Cu | optB86b-vdW | density of states within about 0.2 eV of the Fermi energy: 0.297 states/eV per atom | Fermi velocity averaged over the Fermi surface: 11.06 10⁵ m/s | shear modulus (VRH average): 53.00 GPa | Young's modulus E in the Hill approximation: 142.2 GPa | stiffness matrix element C11: 185.6 GPa | stiffness matrix element C12: 130.9 GPa [observed: shear modulus 44 GPa (approximate value), Young's modulus 130 GPa (fcc), C11 176.2 GPa (0 K, adiabatic), C12 122.5 GPa (fcc)]
Ir7Ni (C2/m), +2.4% biaxial strain in the (100) plane, other dimensions held | DFT (PBE) | density of states within about 0.2 eV of the Fermi energy: 1.165 states/eV per atom
Sc$_2$Ge$_2$Te$_5$ (P$\bar{3}$m1, No. 164), -1% isotropic strain within the (0001) plane | r²SCAN+rVV10 | cell volume per atom: 28.1 Å^3/atom
NiFeF$_5$ (C2/c, No. 15) | PBE+U | net magnetic moment μ: 0.43 μ_B/atom
Ga$_3$AlO$_6$ (R3, No. 146), uniaxial [0001] strain of +0.75% | PET-OMat-S (machine-learned potential) | cell volume per atom: 9.8 Å^3/atom
MnCoP (Pnma, No. 62), -0.75% isotropic strain within the (001) plane | DFT (PBE) | net magnetic moment μ: 0.99 μ_B/atom [observed: unstrained MnCoP (Pnma): net moment 1.01 μB/atom (from the magnetisation)]
Ni$_2$FeNbO$_6$ (R3, No. 146) | PBE+U | lattice parameter a: 5.151 angstrom | cell parameter along the c axis: 14.11 angstrom
Fe$_2$CoPd$_3$Ni$_2$ (Pmmm, No. 47), +1.5% isotropic strain within the (100) plane | DFT-LDA | longest Pd–neighbour distance in the first coordination sphere: 2.665 angstrom | out-of-plane strain ε$_⊥$ for the (100) orientation: -1.868 %
GeSiO$_4$ (P321, No. 150), at p = 6 GPa | BLYP | electron band mass: 0.54 mₑ
W$_5$MoN$_6$ (Imm2, No. 44), +4.5% biaxial (001) strain at constant perpendicular cell length | r2SCAN meta-GGA | average nearest-neighbor distance ⟨d$_{NN}$⟩: 2.172 angstrom | shortest Mo nearest-neighbour distance: 2.330 angstrom | longest Mo–neighbour distance in the first coordination sphere: 2.513 angstrom
zinc blende SiGe, +0.8% isotropic strain within the (110) plane | WC | strain energy E$_s$: 1.552 meV/atom | average in-plane normal stress (+ tensile, − compressive): 1.453 GPa
LaMnAu$_2$ (P4/mmm, No. 123) | PET-OMat-S (machine-learned potential) (remark: without LO-TO splitting) | highest Γ-point phonon frequency: 146 cm-1